CuPt-ordered GaAlAs₂, pressure: 0.5 GPa by DFT-PBE => a-axis length 4.051 Å, c-axis lattice parameter 19.83 Å, crystal density 4.358 g/cm^3, mean nearest-neighbour (NN) spacing 2.478 Å
columbite TiO₂, pressure: 6 GPa by PW91 => harmonic mean of the directional hole effective masses 1.083 m_e; vs measured: TiO2 (anatase, I41/amd) at ambient pressure: hole mass 0.8 m_e
WMoS₄, ultrathin sheet, isotropic in-plane strain of +0.5% by DFT-PBE => elastic strain energy 0.599 meV per atom, mean in-plane stress (σ_xx + σ_yy)/2 (negative in compression) 0.818 N/m
NbWMo₂S₈ [#156], +2.25% (0001) biaxial strain by PBE+D3(BJ) (remark: doubtful: the average over energy may be far from the value at the Fermi level itself, and can even change the other way) => D(E) averaged from about 0.4 eV below to about 0.4 eV above E_F 0.193 states/eV per atom
CsTiBr3 [P63/mmc], +2% biaxial strain in the (0001) plane by PET-OMat-S (machine-learned potential) => mean atomic volume 34 Å^3/atom; vs measured: unstrained CsTiBr3 (P63/mmc): volume 32.27 Å³/atom (diffraction)
WCo₃PtNi₃ [#115], uniaxially strained by -1% along [110] by EAM (force field) => elastic strain energy 0.354 meV per atom, uniaxial stress (+ tensile, − compressive) -0.946 GPa
TiAs [#225] by SCAN => D(E) averaged from about 0.2 eV below to about 0.2 eV above E_F 0.763 states/eV per atom, Fermi velocity averaged over the Fermi surface 4.560 10⁵ m/s
L12 FePd3 [Pm-3m], +1.6% biaxial strain in the (110) plane by DFT-PBEsol => crystal density 10.91 g/cm^3, mean nearest-neighbour (NN) spacing 2.672 Å, minimum first-shell coordination distance d_min of Fe 2.672 Å, largest Fe–ligand distance in the first coordination shell 2.748 Å, strain component in the direction normal to (110) -1.215 %
anatase-type ZrO₂, uniaxially strained by -2.25% along [001] by DFT-PBEsol => mean atomic volume 14 Å^3/atom; vs measured: unstrained ZrO2 (P21/c): volume 11.73 Å³/atom (298 K, diffraction)
InCuOTe [Pmm2] by DFT-PBEsol => mean atomic volume 20 Å^3/atom
Mg₂AgCd [#225], pressure: 2 GPa by DFT-PBEsol => frequency of the lowest Γ-point optical mode (negative values denote imaginary frequencies) 86.37 cm-1
CaIrS₂O [#63] by DFT-PBE => mean atomic volume 17 Å^3/atom
CoNi [#74] by DFT (LDA) => D(E) averaged from about 0.4 eV below to about 0.4 eV above E_F 1.269 states/eV per atom, spin polarization near the Fermi level -59.62 %, largest local magnetic moment (spin contribution) 1.623 μB; vs measured: CoNi (Fm-3m): ordered moment 1.8 μB (for Co, neutron diffraction)
ZrGeSi₂O₈ [#143], pressure: 2 GPa by PBE0@PBE => calculated band gap E_g 7.3 eV
MgCo₆Ge₆ [#191], -1.5% (0001) biaxial strain by DFT-PBEsol => strain component in the direction normal to (0001) 0.738 %
HfZrWC [P-6m2], -1% uniaxial strain along [0001] by RPBE => mean atomic volume 17 Å^3/atom
1T-TiSe₂, pressure: 6 GPa by r²SCAN+D3(BJ) => D(E) averaged from about 0.2 eV below to about 0.2 eV above E_F 0.258 states/eV per atom, Fermi velocity averaged over the Fermi surface 4.137 10⁵ m/s
TiVGeSi₃ [#5], uniaxially strained by +0.8% along [001] by DFT-PBE => mean atomic volume 14 Å^3/atom
HfZrTi₂S₈ [#25] by DFT-PBEsol => CBM effective mass 1.23 m_e
Pb₅S₃Te₂ [#119] by DFT-PBE => crystal density 5.607 g/cm^3, mean nearest-neighbour (NN) spacing 2.964 Å, a-axis length 4.924 Å, c-axis lattice parameter 33.90 Å, average distance from the Pb site to its 4 nearest neighbors 2.995 Å
LaScO₃ [#140] by MACE-MPA-0 (machine-learned potential) => mean atomic volume 13 Å^3/atom; vs measured: LaScO3 (Pnma): volume 13.31 Å³/atom (diffraction)
SnGeHf₂O₆, ultrathin sheet, isotropic in-plane strain of +0.5% by PBE0@PBE (remark: doubtful) => electron affinity χ 1.9 eV
GaGeSiO₆ [#3], +1.5% (010) biaxial strain by DFT (LDA) => mean atomic volume 16 Å^3/atom
PtCuAl₂ [#164] by DFT-PBE => mean atomic volume 17 Å^3/atom